| Compound | Space group | System | Method | Result | experiment |
|---|---|---|---|---|---|
| Ba4Rb2S5 | P-3m1, No. 164 | - | r2SCAN+rVV10 | formation energy -2.06 eV/atom | - |
| RbMn2ScTe4 | Cmme | - | r2SCAN+rVV10 | net magnetic moment 0.00 μB/atom | - |
| CuOPPa | P4/nmm, No. 129 | - | r2SCAN meta-GGA | density 9.58 g/cm³; energy above competing phases -48 meV/atom; cohesive energy 6.07 eV/atom; states at Fermi level 0.48 per eV per atom | - |
| Cl10Pb7Te2 | Pm, No. 6 | - | DFT (PBE) | density 5.65 g/cm³; energy above competing phases 55 meV/atom; cohesive energy 3.07 eV/atom | - |
| CaEu3S4 | Pm-3m, No. 221 | - | r2SCAN meta-GGA | formation energy -2.44 eV/atom | - |
| F2Hg | P-6m2, No. 187 | - | G0W0 with spin-orbit coupling | calculated band gap 2.21 eV | - |
| FeRh5 | P-3m1, No. 164 | - | r2SCAN meta-GGA | calculated band gap 0.00 eV | - |
| Eu2O12S3 | R32, No. 155 | - | the learned potential PET-OMATPES, at its own relaxed structure and not DFT's | volume, as a learned potential alone relaxes it 18.15 Å³ per atom; formation energy, as a learned potential alone relaxes it -2.073 eV per atom; energy above rivals, as a learned potential alone relaxes it 37 meV per atom | - |
| CdCsScTe3 | Cmcm, No. 63 | - | HSE06 hybrid DFT | calculated least direct gap 1.85 eV | - |
| cubic elpasolite Br6Cs2LaNa | - | - | r2SCAN meta-GGA | volume 39.0 Å³/atom | - |
| AuGaTe2 | Ibam | - | r2SCAN meta-GGA | net magnetic moment 0.00 μB/atom | - |
| C3NBr | P21/m | - | r2SCAN+D4 | calculated band gap 3.82 eV | - |
| AlPO4 | P31 | - | r2SCAN meta-GGA | density 2.18 g/cm³; energy above competing phases 10 meV/atom; cohesive energy 5.91 eV/atom | AlPO4 (berlinite, P3121): density 2.64 g/cm³ |
| I8La8Sb3 | P-3m1, No. 164 | - | r2SCAN meta-GGA | formation energy -1.55 eV/atom | - |
| Cr2F6Li | C2/c, No. 15 | - | r2SCAN+U | net magnetic moment 0.78 μB/atom | - |
| TlLuSe2 | R-3m | compare: mixture | DFT (PBE) | volume in PBE 28.55 Å³ per atom; formation energy in PBE -1.331 eV per atom | - |
| In2Po2Te | Cc, No. 9 | - | r2SCAN+rVV10 | density 6.85 g/cm³; cohesive energy 2.85 eV/atom | - |
| LiYTeSe | R3m | - | r2SCAN meta-GGA | density 4.83 g/cm³; energy above competing phases 17 meV/atom; cohesive energy 4.36 eV/atom | - |
| CuZr2 | P63/mmc, No. 194 | - | r2SCAN meta-GGA | formation energy 0.01 eV/atom | CuZr2 (I4/mmm): formation enthalpy -33 kJ/mol (by calorimetry) |
| MnSeO3 | P-31m | double counting: following, kelvin: 600 | PBEsol+DMFT at 600 K | magnetic ions' share of the states at the poorer edge of the gap by DMFT, taken as 0 if there is no gap or a wide band sets it 19 %; mean lasting moment of the Mn atoms by DMFT 4.8 μB | - |
| BNiV | Pnma, No. 62 | - | r2SCAN meta-GGA | bulk modulus 280 GPa | - |
| AuCsCu2F8 | C2/m, No. 12 | - | r2SCAN meta-GGA | largest atomic moment 0.74 μB; magnetisation 0.00 T; lead of parallel spins over the best other order -55 meV per magnetic atom | - |
| Au2Ni3Zr | R3m, No. 160 | - | r2SCAN meta-GGA | density 12.77 g/cm³; cohesive energy 4.77 eV/atom; states at Fermi level 0.43 per eV per atom | - |
| CaF6Sn | Fm-3m, No. 225 | - | r2SCAN+U | formation energy -3.33 eV/atom | - |